Formula & Space group & Case & Theory & Remark & Total magnetic moment per atom [μ_B/atom] & observed \\
\hline
spinel Cr$_2$CuTe$_4$ & - & up-up-down-down spin configuration & DFT (PBEsol) & - & 0.0 & Cr2CuTe4 (Fd-3m): net moment = 0.714 μB/atom (roughly) \\
Al$_3$Co$_3$Ni$_2$Ti$_2$ & P4mm, #99 & at 8 GPa & WC & - & 0.0 & - \\
Fe$_5$NiPd$_3$Pt & P4mm, #99 & -1.5% isotropic strain within the (100) plane & r2SCAN meta-GGA & - & 1.7 & - \\
Co$_2$Fe$_5$Ni & Cmm2, #35 & uniaxially strained by +2% along [100], zero transverse strain & r2SCAN meta-GGA & - & 2.2 & - \\
Co$_2$GaSc$_3$ & P4/mmm, #123 & spins antiparallel between neighbouring (100) planes & r2SCAN meta-GGA & - & 0.0 & - \\
CrHfMo$_2$N$_4$ & P3m1, #156 & - & r2SCAN meta-GGA & - & 0.3 & - \\
Cr6FeCo5 & Immm & - & r2SCAN meta-GGA & - & 1.4 & - \\
Co3AgAl4 & P3m1 & on the lattice of Co3CuAl4 & HSE12 & - & 0.7 & - \\
PuIr3B2 & P6/mmm & +1.6% biaxial strain in the (0001) plane & r2SCAN meta-GGA & - & 0.9 & - \\
FePt4Co4 & I4/mmm & - & DFT (PBEsol) & - & 1.3 & - \\
Ba3SrRh2O9 & P-3m1 & at 6 GPa & HSE06 hybrid DFT & - & 0.3 & - \\
C$_{14}$H$_{12}$CoN$_2$O$_{10}$ & P-1, #2 & at 4 GPa & rVV10 & doubtful: it relaxed to a cell whose proportions differ from the given one's by over 8% & 0.0 & - \\